{"formula": "Sr2TiFeO6", "sg": "#123", "case": "same cell size and shape as Sr2RuFeO6", "xc": "r2SCAN", "density of states N(E) averaged over approximately E_F ± 0.2 eV [states/eV per atom]": 0.088, "near-E_F spin polarization [%]": 51.41, "largest local magnetic moment (spin contribution) [Bohr magnetons]": 3.127}
{"formula": "Sc4InN5", "sg": "Immm", "case": "+3% biaxial strain in the (001) plane", "xc": "PBEsol", "mean atomic volume [Å3/atom]": 12.0}
{"formula": "GeS", "sg": "Cmcm", "case": "on the lattice of GeSe", "xc": "GW (G0W0@PBEsol)", "theoretical direct gap E_g,dir [eV]": 1.516, "measured": "unstrained GeS (Pnma): smallest direct gap = 1.6 eV (single crystal, room-temperature absorption)"}
{"formula": "CaGeS2", "sg": "#166", "xc": "PBE", "conduction-band effective mass [m0]": 0.29}
{"formula": "BiSeI", "sg": "#62", "case": "same cell size and shape as BiSI", "xc": "r2SCAN+rVV10", "remark": "doubtful", "hole effective mass m_h* harmonically averaged over directions [m0]": 0.563}
{"formula": "Zn2SSe", "sg": "#156", "case": "+0.75% (0001) biaxial strain", "xc": "r2SCAN", "perpendicular strain ε_⊥ along the (0001) normal [%]": -0.400}
{"formula": "FeMnCoNi", "sg": "Pmmm", "xc": "PW91", "total magnetic moment per atom [μB/atom]": 2.17, "measured": "FeMnCoNi (fcc, Fm-3m): saturation moment per atom = 0.19 μB (as-cast, not at 0 K)"}
{"formula": "NdInOS", "sg": "P4/nmm", "xc": "PBEsol", "ΔH_f [eV atom⁻¹]": -1.87}
{"formula": "CoAgAl2", "sg": "#123", "case": "ferromagnetic", "xc": "WC", "total magnetic moment per atom [μB/atom]": 0.13}
{"formula": "Mn2STe", "sg": "#6", "case": "uniaxially strained by +0.75% along [100]", "xc": "PBEsol", "mean atomic volume [Å3/atom]": 21.8}
{"formula": "AuIn", "sg": "#225", "xc": "PBE", "remark": "doubtful", "average Fermi velocity [10⁵ m/s]": 13.22}
{"formula": "B3PAsSb", "sg": "#156", "xc": "PET-MAD-S 1.6 (machine-learned potential)", "ΔH_f [eV atom⁻¹]": 0.01}
{"formula": "In2GeSiO7", "sg": "Cm", "xc": "r2SCAN", "mean atomic volume [Å3/atom]": 12.5}
{"formula": "2H-SiC", "sg": "P63mc", "xc": "PBEsol", "G_Hill [GPa]": 182.8, "Hill-averaged Young's modulus [GPa]": 430.6, "elastic tensor component C11 [GPa]": 501.1, "elastic tensor component C12 [GPa]": 111.8, "elastic tensor component C13 [GPa]": 58.96, "measured": "SiC (hexagonal, P63mc): Young's modulus = 400 GPa; SiC (α, P63mc): shear modulus = 177 GPa (ceramic, sintered)"}
{"formula": "cubic Li3Bi", "sg": "Fm-3m", "xc": "PBEsol", "softest optical mode frequency at q = 0 (negative if unstable) [cm⁻¹]": 167.7}
{"formula": "BaSrZr2O6", "sg": "#44", "case": "under 16 GPa pressure", "xc": "HSE06@PBE", "theoretical energy gap [eV]": 5.59}
{"formula": "PbHgS2", "sg": "#166", "xc": "SevenNet-l3i5 (machine-learned potential)", "remark": "without LO-TO splitting", "highest-frequency Γ mode without LO–TO splitting [cm⁻¹]": 239}
{"formula": "Pt2GeSi", "sg": "P21/m", "xc": "PBEsol", "ΔH_f [eV atom⁻¹]": -0.62}
{"formula": "InS", "case": "isolated sheet, same cell size and shape as InSe", "xc": "PBEsol", "conduction band minimum below the vacuum level [eV]": 4.92}
{"formula": "InScAl2N4", "sg": "#111", "xc": "PBE", "bulk elastic modulus [GPa]": 158}
{"formula": "Lu4AlNbO10", "sg": "#9", "xc": "HSE03", "theoretical energy gap [eV]": 4.82}
{"formula": "TiPtSe4", "sg": "#10", "xc": "rVV10", "mean atomic volume [Å3/atom]": 22.6}
{"formula": "Ru2SnSeS2", "sg": "#7", "xc": "SevenNet-0+D3(BJ) (machine-learned potential)", "G_Hill [GPa]": 25.53, "Hill-averaged Young's modulus [GPa]": 71.02}
{"formula": "Pb2ScNbO6", "sg": "#25", "xc": "rev-vdW-DF2", "mean atomic volume [Å3/atom]": 13.9}